First-principles data

At the r2SCAN level, PtPd2In (P4/mmm) shows a bulk modulus of 181 GPa.

According to PBEsol, Ba2SnGe (Amm2) has a bulk modulus of 32 GPa.

According to PET-OMat-S (machine-learned potential), Li$_{4}$AgI$_{5}$ (R3m) has a bulk modulus of 16 GPa.

At the r2SCAN level, Ba (Im-3m) shows a bulk modulus of 9 GPa. In experiments on it, the bulk modulus is 10 GPa.

According to PBEsol, Sr$_{2}$Ag$_{3}$Al (Cm) has a bulk modulus of 49 GPa.

At the PBEsol level, Rb$_{3}$MoO$_{3}$F$_{3}$ (R3) shows a bulk modulus of 32 GPa.

According to AM05, Cs$_{2}$KIrBr$_{6}$ (Fm$\bar{3}$m) has a bulk modulus of 14 GPa.

At the PBEsol level, AlNbO4 (P2/c) shows a bulk modulus of 209 GPa.

According to PBEsol, Ca$_{2}$CdTeO$_{6}$ (R3) has a bulk modulus of 114 GPa.

According to PBEsol, TaTi$_{2}$Mo$_{9}$ (Immm) has a bulk modulus of 244 GPa.

At the MACE-MPA-0 (machine-learned potential) level, WAs$_{2}$ (tungsten diarsenide) (P6$_{3}$/mmc) (remark: doubtful: it relaxed to a cell whose proportions differ from the given one's by over 8%) shows a bulk modulus of 118 GPa.

At the LDA level, GeAlSbSe (P3m1) shows a bulk modulus of 30 GPa.

According to rVV10, RbTaSBr$_{4}$ (C2) has a bulk modulus of 16 GPa.

At the PET-OMat-S (machine-learned potential) level, ZrTi$_{2}$Pt$_{3}$Si$_{3}$ (P3m1) shows a bulk modulus of 157 GPa.

At the HSE06 level, Zr$_{4}$Ta$_{3}$TiGe$_{4}$ (I$\bar{4}$2m) shows a bulk modulus of 157 GPa.

At the PET-OMAD-S (machine-learned potential) level, Cu$_{2}$GaBSe$_{4}$ (I$\bar{4}$) shows a bulk modulus of 80 GPa.